Simulation summary

| compound | symmetry | system | measured | theory | remark | result |
|---|---|---|---|---|---|---|
| RhF3 | R-3c, #167 | - | - | PET-OMAD-S (machine-learned potential) | - | compression modulus 62 GPa |
| MoNiAs | P-62m, #189 | - | - | HSE06 hybrid DFT | doubtful: the average over energy may be far from the value at the Fermi level itself, and can even change the other way | D(E) averaged from about 0.2 eV below to about 0.2 eV above EF 0.635 states/eV per atom |
| BaIn2Se4 | I422 | - | - | r2SCAN+SOC | doubtful | electron effective mass 0.35 m0 |
| MgHg2Zn2Se5 | I-4m2, #119 | - | - | HSE06 hybrid DFT | without LO-TO splitting | ω_max(Γ) 314 cm^-1 |
| CsRbBr2F2 | I4mm | - | - | r2SCAN+D4 | - | static k value 8.3 |
| B4N3P | Pm | - | - | PET-OMat-S (machine-learned potential) | without LO-TO splitting | ω_max(Γ) 1077 cm^-1 |
| Sn2C3Si3 | R3m, #160 | - | - | r2SCAN meta-GGA | - | D(E) averaged from about 0.2 eV below to about 0.2 eV above EF 0.204 states/eV per atom |
| Ti2Sn | P63/mmc, #194 | - | - | DFT-LDA | - | formation energy -0.43 eV atom⁻¹ |
| BaNiGe | Pnma, #62 | - | - | HSE06 hybrid DFT | - | theoretical band-gap energy 0.00 eV |
| LiTaN2 | I-42d, #122 | on the lattice of LiVN2 | - | r2SCAN meta-GGA | - | mean nearest-neighbour distance 1.927 Å; mean Ta-site bond distance (CN = 4) 1.908 Å |
| PdNiSn4 | R-3m, #166 | - | - | GGA-PBEsol | - | cell volume per atom 21.1 Å3/atom |
| MoOBr2I2 | C2/m | - | - | DFT-LDA | - | cell volume per atom 25.8 Å3/atom |
| KNO3 | R3m | +1% biaxial strain in the (10-10) plane | unstrained KNO3 (R3m): volume = 15.04 Å³/atom (123 K, diffraction) | r2SCAN+D3(BJ) | - | cell volume per atom 14.6 Å3/atom |
| La2Cu2In | Immm, #71 | - | - | PET-OMat-S (machine-learned potential) | - | lowest zone-center optical phonon frequency (negative if imaginary) 76.97 cm^-1 |
| HfTaCSb | P63mc | - | - | HSE06 hybrid DFT | - | lowest zone-center optical phonon frequency (negative if imaginary) 68.51 cm^-1 |
| WVSi2C4 | P3m1, #156 | - | - | OFR2 | doubtful: it includes the strain energy of another functional's geometry | formation energy 0.06 eV atom⁻¹ |